Relaxed structures from a DFT study of Pt on Si's site in HfSiO4 (I41/amd)

They can include metastable forms and reference structures, such as a clean host or a free molecule. Learned potentials proposed many of the starting structures, and made any amorphous part.

A periodic cell (Hf16O64PtSi15, charge -1, atomic moments summing to 0.9 μB), relaxed in r2SCAN with forces of up to 0.11 eV/Å left:
96
Lattice="6.5812 -6.5812 5.9708 6.5812 6.5812 5.9708 -6.5812 -6.5812 5.9708" pbc="T T T"
O 0.378 0.322 0.799
O -1.203 -1.565 2.633
O 1.219 -1.637 2.685
Si -0.01 -1.624 3.743
Hf 3.216 1.629 3.776
O 3.291 -2.874 4.186
O 3.301 -0.441 4.158
O -0.027 -2.862 4.805
O -0.089 -0.441 4.856
Hf -0.013 -4.937 5.246
Si 3.277 -1.645 5.244
O 4.487 -5.006 5.641
O -4.464 -4.829 5.574
O 2.062 -4.951 5.683
O -2.074 -4.933 5.687
O 4.495 1.633 5.667
O 2.067 1.658 5.75
O 2.048 -1.63 6.302
O 4.481 -1.625 6.332
Si -3.329 -4.934 6.731
Si 3.297 -4.932 6.748
Hf -0.031 -1.654 6.713
Hf 6.55 -1.706 6.713
Hf 6.595 4.912 6.657
Si 3.305 1.648 6.771
O 6.452 -3.733 6.888
O -0.013 -6.149 7.138
O -0.017 -3.727 7.133
O 6.552 0.401 7.168
O 6.564 2.84 7.158
O -3.356 -6.168 7.788
O -3.373 -3.744 7.839
O 3.28 -3.704 7.806
O 3.309 0.429 7.844
O 3.33 2.877 7.833
O 3.355 -6.125 7.857
Hf -3.308 -8.233 8.229
Hf 3.293 -8.209 8.227
Pt 6.298 -5.206 8.229
Si -0.036 -4.937 8.224
Hf 3.27 -1.649 8.23
Si 6.567 1.624 8.235
O -1.229 -8.193 8.614
O 1.217 -8.174 8.628
O -1.258 -1.737 8.6
O 1.19 -1.696 8.595
O 7.761 -1.709 8.622
O 5.335 -1.695 8.671
O -1.261 -4.951 9.289
O 1.177 -4.94 9.305
O 5.356 1.644 9.323
O 7.776 1.64 9.326
O 7.768 -5.067 9.574
Si -0.012 -8.197 9.689
O 5.242 -4.555 9.69
Si -0.033 -1.712 9.659
Si 6.57 -1.67 9.728
Hf 3.294 1.661 9.729
Hf 3.249 -4.906 9.803
Hf 9.851 1.627 9.752
O 3.314 -9.41 10.107
O 3.195 -2.836 10.13
O 9.844 -0.455 10.128
O 3.276 -6.992 10.153
O 9.844 -2.879 10.154
O 3.265 -0.415 10.156
O -0.004 -9.434 10.709
O -0.062 -0.47 10.659
O -0.026 -7.006 10.793
O -0.015 -2.901 10.774
O 6.57 -0.416 10.775
O 6.67 -2.808 10.881
Hf 0.021 -11.535 11.142
Si 3.268 -8.219 11.213
Hf -0.044 -4.963 11.215
Si 9.865 -1.654 11.218
Si 3.278 -1.644 11.216
Hf 6.548 -4.903 11.288
O 2.019 -4.935 11.658
O 4.45 -4.982 11.772
O 2.044 -8.239 12.277
O 4.466 -8.245 12.305
O 2.084 -1.732 12.3
O 4.507 -1.657 12.276
O 8.673 -1.61 12.321
O 11.093 -1.646 12.279
Hf 6.584 -1.63 12.699
Si 3.208 -4.955 12.772
O 6.556 -6.176 13.148
O 6.564 -3.704 13.158
O 3.185 -6.18 13.831
O 3.225 -3.734 13.839
Hf 3.25 -8.254 14.203
Si 6.558 -4.946 14.201
O 7.799 -4.938 15.244
O 5.327 -4.946 15.253

A periodic cell (Hf16O64PtSi15, charge -3, atomic moments summing to 0.9 μB), relaxed in r2SCAN with forces of up to 0.13 eV/Å left:
96
Lattice="6.5812 -6.5812 5.9708 6.5812 6.5812 5.9708 -6.5812 -6.5812 5.9708" pbc="T T T"
O 1.225 -1.73 2.649
O -1.229 -1.632 2.658
Si 0.003 -1.59 3.714
Hf 3.196 1.677 3.767
O 3.285 -0.437 4.117
O 3.299 -2.854 4.15
O -0.005 -2.834 4.793
O -0.02 -0.443 4.869
Hf -0.005 -4.892 5.22
Si 3.285 -1.629 5.214
O -4.484 -4.933 5.612
O -2.077 -4.9 5.635
O 4.457 -4.941 5.594
O 2.056 -4.909 5.657
O 2.087 1.449 5.75
O 4.519 1.643 5.659
O 2.077 -1.641 6.298
O 4.495 -1.604 6.283
Hf 6.563 4.933 6.638
Si -3.3 -4.913 6.721
Si 3.294 -4.928 6.72
Hf 6.574 -1.74 6.676
Hf -0.006 -1.607 6.697
Si 3.323 1.605 6.75
O 6.515 -6.283 6.899
O 6.484 -3.642 6.902
O -0.015 -6.114 7.117
O -0.005 -3.695 7.12
O 6.579 0.434 7.131
O 6.565 2.858 7.12
O -3.237 -6.151 7.77
O 3.299 -6.155 7.78
O -3.272 -3.687 7.778
O 3.314 -3.708 7.787
O 3.294 2.86 7.791
O 3.366 0.417 7.855
Hf -3.305 -8.212 8.21
Hf 3.301 -8.215 8.193
Si -0.001 -4.905 8.216
Hf 3.307 -1.654 8.206
Si 6.577 1.646 8.198
Pt 7.29 -5.374 8.445
O -1.219 -8.178 8.591
O 1.231 -8.147 8.573
O -1.212 -1.65 8.565
O 1.233 -1.666 8.602
O 5.355 -1.628 8.61
O 7.801 -1.62 8.655
O -1.217 -4.907 9.288
O 1.23 -4.92 9.271
O 5.366 1.677 9.291
O 7.794 1.673 9.285
O 5.349 -4.908 9.458
Si 0.014 -8.172 9.648
Hf 3.405 -4.924 9.722
Si -0.006 -1.656 9.651
Si 6.554 -1.625 9.702
Hf 3.278 1.652 9.708
Hf 9.874 1.66 9.708
O 7.954 -4.09 9.762
O 3.278 -9.427 10.103
O 3.284 -7.004 10.114
O 3.29 -2.842 10.118
O 10.066 -2.809 10.106
O 3.296 -0.419 10.13
O 9.861 -0.4 10.12
O 0.031 -9.419 10.643
O 0.004 -6.98 10.742
O -0.007 -2.865 10.743
O -0.034 -0.429 10.672
O 6.586 -0.362 10.749
O 6.336 -2.719 10.885
Hf 6.58 -4.858 11.138
Si 3.283 -8.216 11.188
Hf -0.003 -4.942 11.18
Si 3.282 -1.636 11.199
Si 9.887 -1.628 11.181
Hf -0.029 -11.476 11.27
O 2.057 -4.924 11.624
O 4.491 -4.901 11.691
O 8.637 -1.667 12.215
O 2.077 -8.217 12.27
O 4.496 -8.217 12.261
O 2.06 -1.654 12.258
O 4.463 -1.595 12.309
O 11.062 -1.637 12.292
Si 3.255 -4.922 12.711
Hf 6.554 -1.605 12.67
O 6.556 -6.151 13.14
O 6.612 -3.678 13.124
O 3.26 -6.145 13.782
O 3.257 -3.704 13.786
Hf 3.282 -8.225 14.186
Si 6.584 -4.914 14.184
O 5.343 -4.893 15.235
O 7.82 -4.933 15.237

A periodic cell (Hf16O64PtSi15, charge -3, atomic moments summing to 0.9 μB), relaxed in r2SCAN with forces of up to 0.11 eV/Å left:
96
Lattice="6.5812 -6.5812 5.9708 6.5812 6.5812 5.9708 -6.5812 -6.5812 5.9708" pbc="T T T"
O -1.22 -1.634 2.655
O 1.23 -1.636 2.687
Si -0.01 -1.656 3.732
O 1.363 1.138 3.667
Hf 3.26 1.637 3.789
O 3.39 -0.456 4.135
O 3.3 -2.875 4.172
O -0.009 -2.907 4.786
O -0.096 -0.528 4.893
Hf -0.03 -4.968 5.226
Si 3.298 -1.639 5.224
O -2.1 -4.956 5.643
O 4.412 -5.028 5.559
O -4.499 -4.9 5.602
O 2.03 -4.946 5.664
O 4.516 1.658 5.66
O 2.08 1.735 5.774
O 2.061 -1.636 6.275
O 4.481 -1.551 6.314
Si -3.333 -4.928 6.736
Si 3.281 -4.946 6.718
Hf -0.012 -1.665 6.711
Hf 6.572 -1.673 6.658
Hf 6.58 5.049 6.686
O 6.095 -3.573 6.788
Si 3.324 1.67 6.767
O 6.533 -6.199 6.932
O -0.016 -6.16 7.119
O -0.023 -3.739 7.127
O 6.545 0.445 7.119
O 6.579 2.875 7.148
O -3.281 -6.166 7.782
O 3.302 -6.157 7.795
O -3.165 -3.701 7.791
O 3.301 -3.706 7.763
O 3.315 0.435 7.824
O 3.356 2.882 7.845
Hf -3.293 -8.209 8.218
Hf 3.31 -8.207 8.208
Si 0.005 -4.953 8.218
Pt 7.198 -4.328 8.215
Hf 3.308 -1.649 8.202
Si 6.565 1.651 8.203
O -1.209 -8.202 8.595
O 1.237 -8.161 8.576
O -1.219 -1.683 8.601
O 1.228 -1.695 8.589
O 5.352 -1.636 8.637
O 7.817 -1.522 8.627
O -1.201 -4.974 9.3
O 1.23 -4.94 9.273
O 5.358 1.628 9.301
O 7.779 1.622 9.294
O 5.318 -4.988 9.488
Si 0.025 -8.193 9.653
Hf 3.404 -4.937 9.733
Si 0.009 -1.687 9.663
Si 6.59 -1.689 9.683
Hf 3.269 1.646 9.721
Hf 9.854 1.632 9.713
O 3.302 -9.437 10.121
O 3.27 -7.018 10.131
O 3.288 -2.855 10.115
O 9.847 -2.859 10.11
O 3.276 -0.433 10.122
O 9.873 -0.445 10.107
O 0.086 -9.438 10.646
O 0.001 -0.446 10.671
O 0.013 -7.001 10.76
O 0.004 -2.884 10.751
O 6.616 -2.855 10.818
O 6.562 -0.455 10.776
Hf 6.562 -4.996 11.134
Si 3.287 -8.23 11.2
Hf 0.008 -4.926 11.194
Si 3.287 -1.649 11.196
Si 9.869 -1.65 11.191
Hf -0.059 -11.537 11.256
O 2.052 -4.933 11.639
O 4.489 -4.936 11.72
O 2.078 -8.251 12.28
O 4.49 -8.226 12.286
O 4.504 -1.66 12.269
O 11.081 -1.666 12.26
O 2.08 -1.649 12.276
O 8.661 -1.635 12.269
Si 3.249 -4.928 12.728
Hf 6.584 -1.667 12.668
O 6.572 -6.178 13.122
O 6.563 -3.701 13.139
O 3.252 -6.156 13.79
O 3.241 -3.71 13.803
Hf 3.288 -8.23 14.183
Si 6.576 -4.942 14.181
O 7.816 -4.954 15.224
O 5.34 -4.947 15.24

A periodic cell (Hf16O64PtSi15, charge -4), relaxed in r2SCAN with forces of up to 0.16 eV/Å left:
96
Lattice="6.5812 -6.5812 5.9708 6.5812 6.5812 5.9708 -6.5812 -6.5812 5.9708" pbc="T T T"
O -1.2 -1.681 2.692
O 1.247 -1.619 2.704
Si 0.018 -1.645 3.763
Hf 3.215 1.598 3.786
O 3.427 -0.462 4.118
O 3.217 -2.866 4.2
O 0.102 -2.89 4.829
O -0.08 -0.488 4.89
Hf 0.069 -4.987 5.251
Si 3.271 -1.623 5.256
O 2.105 -5.202 5.604
O -4.444 -4.967 5.638
O -2.037 -4.984 5.678
O 4.463 -4.878 5.683
O 4.569 1.599 5.701
O 2.155 1.631 5.771
O 2.055 -1.19 6.216
O 4.512 -1.693 6.311
Si -3.268 -4.974 6.745
Hf 0.094 -1.693 6.736
Hf 6.615 -1.738 6.701
Hf 6.612 5.017 6.707
Si 3.264 -4.775 6.835
Si 3.383 1.595 6.811
O 6.612 -6.249 6.98
O 6.732 -3.654 6.99
O -0.101 -3.776 7.14
O 2.462 -3.349 7.068
O 0.033 -6.188 7.178
O 6.624 0.403 7.16
O 6.616 2.839 7.165
O -3.273 -6.197 7.806
O 3.188 -6.13 7.843
O -3.292 -3.765 7.834
O 3.409 0.382 7.888
O 3.366 2.845 7.852
Hf -3.277 -8.254 8.243
Hf 3.327 -8.204 8.222
O 4.226 -4.008 8.171
Hf 3.334 -1.845 8.166
Si 6.617 1.62 8.229
Si 0.017 -4.957 8.253
O -1.191 -8.233 8.626
O 1.256 -8.226 8.639
O -1.192 -1.741 8.634
O 1.247 -1.674 8.616
O 7.852 -1.686 8.681
O 5.398 -1.625 8.659
Pt 5.956 -4.684 8.819
O -1.196 -4.974 9.331
O 1.256 -4.911 9.314
O 5.422 1.633 9.338
O 7.842 1.609 9.297
O 7.824 -5.07 9.522
Si 0.027 -8.224 9.702
Si 0.034 -1.701 9.693
Si 6.611 -1.713 9.732
Hf 3.318 1.58 9.741
Hf 3.417 -5.012 9.813
Hf 9.903 1.6 9.81
O 9.951 -0.497 10.121
O 3.322 -9.485 10.152
O 3.348 -7.069 10.158
O 3.247 -2.907 10.152
O 9.902 -2.908 10.166
O 3.31 -0.462 10.183
O 0.02 -9.447 10.728
O 0.022 -0.468 10.711
O 0.046 -7.011 10.778
O 0.038 -2.902 10.783
O 6.586 -0.463 10.802
O 6.686 -2.833 10.922
Si 3.343 -8.286 11.234
Hf 0.033 -4.948 11.231
Si 3.305 -1.687 11.22
Si 9.902 -1.681 11.225
Hf 6.677 -4.981 11.274
Hf 0.011 -11.548 11.386
O 2.108 -4.981 11.681
O 4.542 -4.97 11.677
O 4.551 -8.295 12.312
O 2.128 -8.229 12.303
O 2.111 -1.701 12.319
O 4.532 -1.709 12.291
O 8.694 -1.667 12.307
O 11.104 -1.667 12.308
Hf 6.613 -1.673 12.719
Si 3.323 -4.973 12.757
O 6.55 -6.202 13.199
O 6.601 -3.738 13.202
O 3.332 -6.201 13.811
O 3.325 -3.749 13.821
Hf 3.328 -8.276 14.212
Si 6.597 -4.974 14.266
O 5.368 -4.958 15.323
O 7.856 -4.975 15.277

A periodic cell (Hf16O64PtSi15, charge +1, atomic moments summing to 0.9 μB), relaxed in r2SCAN with forces of up to 0.19 eV/Å left:
96
Lattice="6.5812 -6.5812 5.9708 6.5812 6.5812 5.9708 -6.5812 -6.5812 5.9708" pbc="T T T"
O 1.167 -1.544 2.628
O -1.25 -1.688 2.661
Si -0.033 -1.64 3.736
Hf 3.447 1.632 3.808
O 3.235 -2.866 4.129
O 3.288 -0.436 4.172
O -0.023 -2.881 4.794
O -0.006 -0.448 4.845
Hf -0.045 -4.948 5.236
Si 3.26 -1.662 5.227
O 4.373 -4.95 5.529
O -2.346 -4.95 5.589
O 1.99 -4.949 5.663
O 2.116 1.63 5.696
O 4.571 1.633 5.669
O -4.944 -4.943 6.328
O 2.053 -1.683 6.313
O 4.483 -1.629 6.294
Si 3.239 -4.949 6.705
Hf -0.023 -1.661 6.714
Hf 6.546 -1.603 6.686
Si 3.34 1.632 6.727
Hf 6.545 4.868 6.686
Si -3.379 -4.947 6.837
O 6.089 -6.228 6.915
O 6.08 -3.672 6.92
O -0.057 -6.154 7.11
O -0.057 -3.743 7.11
O 6.605 0.422 7.137
O 6.605 2.843 7.137
O 3.307 -6.157 7.79
O 3.305 -3.742 7.791
O 3.326 0.414 7.802
O 3.325 2.849 7.801
O -3.209 -6.168 7.882
O -3.2 -3.729 7.883
Pt 6.852 -4.949 8.059
Hf -3.305 -8.234 8.219
Hf 3.27 -8.223 8.209
Si 0.035 -4.949 8.197
Hf 3.27 -1.676 8.207
Si 6.587 1.632 8.213
O -1.236 -8.23 8.616
O 1.202 -8.193 8.606
O 7.749 -1.772 8.6
O -1.235 -1.668 8.614
O 1.202 -1.709 8.605
O 5.331 -1.625 8.631
O -1.131 -4.95 9.327
O 1.27 -4.949 9.251
O 5.364 1.632 9.289
O 7.772 1.633 9.311
O 5.463 -4.952 9.427
O 7.951 -4.933 9.523
Hf 3.333 1.632 9.607
Si -0.011 -8.22 9.681
Hf 3.344 -4.95 9.695
Si -0.011 -1.679 9.681
Si 6.548 -1.676 9.706
Hf 9.814 1.633 9.67
O 3.209 -9.485 10.124
O 3.285 -7.034 10.116
O 3.288 -2.863 10.116
O 9.871 -2.879 10.142
O 9.817 -0.451 10.1
O 3.208 -0.414 10.123
O -0.007 -9.446 10.735
O -0.007 -0.452 10.732
O 0 -7.013 10.777
O -0.002 -2.885 10.777
O 6.569 -2.866 10.818
O 6.56 -0.434 10.765
Hf -0.178 -11.531 11.109
Si 3.261 -8.257 11.194
Hf 0.069 -4.95 11.187
Si 9.841 -1.655 11.198
Si 3.26 -1.641 11.194
Hf 6.606 -4.948 11.275
O 2.102 -4.948 11.586
O 4.53 -4.949 11.639
O 2.046 -8.275 12.283
O 4.482 -8.248 12.269
O 11.063 -1.689 12.266
O 2.046 -1.624 12.282
O 4.479 -1.645 12.271
O 8.634 -1.634 12.283
Si 3.296 -4.949 12.688
Hf 6.558 -1.655 12.686
O 6.63 -6.172 13.143
O 6.63 -3.726 13.142
O 3.253 -6.169 13.761
O 3.254 -3.728 13.761
Hf 3.278 -8.244 14.188
Si 6.618 -4.949 14.207
O 5.343 -4.949 15.217
O 7.805 -4.949 15.348

A periodic cell (Hf42O168PtSi41), relaxed in r2SCAN:
252
Lattice="-13.1625 0 5.9708 -6.5812 -13.1625 0 3.2906 3.2906 14.927" pbc="T T T"
O -4.511 -8.215 0.313
Si -3.289 -4.935 0.746
O -6.59 -12.716 0.816
O -6.589 -10.286 0.79
O -9.815 -12.725 1.839
O -3.299 -6.156 1.822
O -3.281 -3.717 1.825
Pt -6.584 -11.471 2.239
Si -6.579 -4.927 2.238
Hf -3.278 -1.637 2.243
O -7.787 -8.288 2.634
O -5.378 -8.286 2.633
O -1.204 -1.582 2.644
O -5.354 -1.635 2.658
O -11.95 -11.517 3.322
O -7.795 -4.933 3.316
O -5.362 -4.928 3.313
O -7.798 -11.569 3.675
Si -6.583 -8.259 3.735
Hf -9.869 -4.942 3.731
Hf -3.29 -4.935 3.727
Si -6.574 -1.643 3.735
Hf -9.901 -11.52 3.786
O -9.857 -7.019 4.144
O -3.308 -7.015 4.138
O -9.863 -2.868 4.143
O -3.275 -2.857 4.143
O -9.878 -9.449 4.162
O -3.305 -0.427 4.162
O -13.169 -9.452 4.815
O -13.163 -7.024 4.811
O -6.583 -7.009 4.783
O -6.58 -2.861 4.809
O -6.584 -0.428 4.816
O -6.585 -9.428 4.871
O 0.001 -0.462 4.895
Hf -13.187 -11.52 5.237
Si -9.874 -8.227 5.234
Hf -13.162 -4.958 5.225
Hf -6.583 -4.938 5.215
Si -9.869 -1.647 5.217
Si -3.291 -1.648 5.234
Hf -6.586 -11.528 5.394
O -17.654 -11.517 5.564
O -11.089 -4.944 5.636
O -8.658 -4.936 5.636
O -4.509 -4.928 5.627
O -2.075 -4.932 5.626
O -15.244 -11.518 5.665
O -11.121 -11.514 5.659
O -8.692 -11.509 5.752
O -15.245 -8.243 6.305
O -11.095 -8.223 6.309
O -8.664 -8.224 6.32
O -4.505 -8.227 6.311
O -11.089 -1.654 6.291
O -8.66 -1.631 6.306
O -4.513 -1.649 6.307
O -2.082 -1.646 6.321
Si -16.495 -11.519 6.71
Hf -13.167 -8.233 6.72
Hf -6.586 -8.22 6.72
Si -9.874 -4.933 6.717
Si -3.291 -4.93 6.704
Hf -13.158 -1.664 6.678
Hf -6.585 -1.647 6.719
Si -9.93 -11.51 6.77
O -13.168 -10.301 7.141
O -13.167 -6.159 7.129
O -6.588 -6.15 7.114
O -13.16 -3.723 7.134
O -6.593 -3.717 7.121
O -6.587 0.427 7.141
O -6.588 -10.288 7.203
O -0.004 0.417 7.207
O -16.528 -10.313 7.809
O -9.928 -10.292 7.842
O -9.876 -6.146 7.8
O -3.289 -6.147 7.776
O -9.881 -3.712 7.793
O -3.294 -3.715 7.787
O -9.938 0.439 7.81
O -3.345 0.432 7.839
Si -13.168 -11.519 8.219
Hf -16.464 -8.234 8.206
Hf -9.877 -8.219 8.224
Hf -3.288 -8.224 8.194
Si -13.164 -4.943 8.208
Si -6.59 -4.935 8.197
Hf -9.88 -1.637 8.21
Hf -3.295 -1.638 8.218
Si -0.003 1.648 8.267
O -14.39 -8.237 8.624
O -11.955 -8.222 8.626
O -7.803 -8.216 8.627
O -5.365 -8.217 8.623
O -1.217 -1.653 8.63
O -11.957 -1.581 8.612
O -7.807 -1.638 8.624
O -5.373 -1.647 8.622
O -14.387 -11.518 9.291
O -11.959 -11.515 9.308
O -14.382 -4.947 9.283
O -11.947 -4.944 9.287
O -7.804 -4.932 9.28
O -5.371 -4.936 9.267
O -1.227 1.646 9.326
O 1.227 1.646 9.314
O -18.535 -11.568 9.645
Hf -9.881 -11.508 9.73
Si -13.172 -8.229 9.703
Si -6.583 -8.224 9.701
Hf -9.875 -4.931 9.701
Hf -3.291 -4.918 9.668
Si -13.161 -1.615 9.714
Si -6.589 -1.641 9.702
Si 0.002 -1.646 9.706
Hf -16.433 -11.521 9.753
O -16.451 -9.448 10.126
O -9.871 -9.434 10.134
O -9.874 -7.002 10.122
O -3.289 -6.994 10.077
O -9.888 -2.857 10.113
O -3.294 -2.843 10.1
O -9.858 -0.429 10.132
O -3.291 -0.417 10.128
O -13.165 -9.443 10.785
O -6.589 -9.442 10.78
O -13.17 -7.011 10.779
O -6.59 -7.004 10.775
O -13.162 -2.871 10.755
O -6.591 -2.858 10.778
O -6.583 -0.426 10.783
O 0 -0.431 10.787
Si -3.292 -8.219 11.136
Si -16.457 -8.226 11.196
Si -9.873 -8.215 11.205
Hf -13.162 -4.936 11.186
Hf -6.584 -4.931 11.179
Si -9.871 -1.649 11.205
Si -3.289 -1.638 11.195
Hf -6.567 1.646 11.201
Hf 0.004 1.644 11.209
O -15.209 -11.524 11.621
O -11.088 -4.934 11.607
O -8.658 -4.93 11.602
O -4.51 -4.875 11.558
O -2.069 -4.875 11.558
O -4.501 1.654 11.621
O -2.071 1.652 11.625
O -17.641 -11.52 11.719
O -4.52 -8.221 12.2
O -15.236 -8.222 12.27
O -11.09 -8.218 12.28
O -8.658 -8.216 12.288
O -11.08 -1.652 12.292
O -8.651 -1.652 12.28
O -4.506 -1.638 12.273
O -2.072 -1.641 12.273
Si -3.29 -4.876 12.627
Hf -13.16 -8.225 12.687
Hf -6.59 -8.222 12.682
Si -9.871 -4.937 12.685
Hf -13.162 -1.657 12.697
Hf -6.579 -1.646 12.688
Hf 0.003 -1.648 12.686
Si -9.818 1.639 12.731
Si -3.284 1.657 12.7
O -13.148 -10.301 13.105
O -6.578 -10.305 13.095
O -13.155 -6.154 13.092
O -6.583 -6.144 13.082
O -13.157 -3.723 13.087
O -6.584 -3.717 13.094
O -6.567 0.427 13.104
O 0.001 0.425 13.105
O -3.289 -6.117 13.638
O -3.289 -3.687 13.745
O -16.396 -10.302 13.793
O -9.866 -10.291 13.778
O -9.868 -6.153 13.767
O -9.863 -3.726 13.769
O -9.817 0.419 13.803
O -3.283 0.439 13.774
Hf -3.294 -8.224 14.011
Hf -9.869 -8.222 14.191
Si -13.155 -4.939 14.169
Si -6.582 -4.936 14.169
Hf -9.865 -1.657 14.191
Hf -3.287 -1.623 14.178
Si -6.563 1.644 14.182
Si 0.005 1.646 14.18
O -5.39 -8.224 14.521
O -14.374 -8.222 14.586
O -11.942 -8.225 14.592
O -7.802 -8.223 14.622
O -11.941 -1.657 14.602
O -7.788 -1.659 14.596
O -5.357 -1.646 14.594
O -1.215 -1.64 14.593
O -14.374 -4.932 15.239
O -5.36 -4.924 15.241
O -7.789 -4.954 15.262
O -11.941 -4.934 15.252
O -7.774 1.64 15.264
O -5.347 1.642 15.262
O 1.225 1.634 15.252
O -1.205 1.659 15.267
Hf -3.292 -4.897 15.611
Si -13.16 -8.227 15.668
Si -6.55 -8.228 15.667
Hf -9.867 -4.943 15.671
Si -6.572 -1.655 15.674
Hf -9.853 1.629 15.676
Hf -3.28 1.654 15.682
O -16.452 -9.45 16.061
O -9.877 -9.442 16.097
O -9.878 -7.011 16.094
O -9.862 -2.88 16.089
O -3.289 -2.852 16.085
O -9.867 -0.453 16.089
O -3.284 -0.419 16.088
O -13.153 -9.446 16.744
O -13.156 -7.008 16.742
O -6.515 -7.024 16.769
O -13.156 -2.862 16.755
O -6.568 -2.874 16.752
O -6.571 -0.44 16.754
Si -9.877 -8.226 17.174
Hf -13.158 -4.934 17.151
Hf -6.572 -4.947 17.166
Si -9.867 -1.665 17.169
Hf -6.567 1.639 17.158
O -8.643 1.592 17.55
O -8.647 -4.953 17.583
O -11.082 -4.94 17.574
O -11.082 1.592 17.559
O -4.496 1.645 17.579
O -15.227 -8.223 18.169
O -11.084 -1.662 18.247
O -8.65 -1.667 18.246
O -11.092 -8.226 18.256
Hf -13.161 -8.228 18.649
Si -9.861 1.589 18.624
Si -9.869 -4.949 18.657
O -13.162 -6.147 19.053
O -13.156 -3.718 19.067
O -6.577 2.854 19.057
O -9.862 2.83 19.639
O -9.862 0.397 19.731
Si -13.161 -4.938 20.14
O -11.944 -1.651 20.565
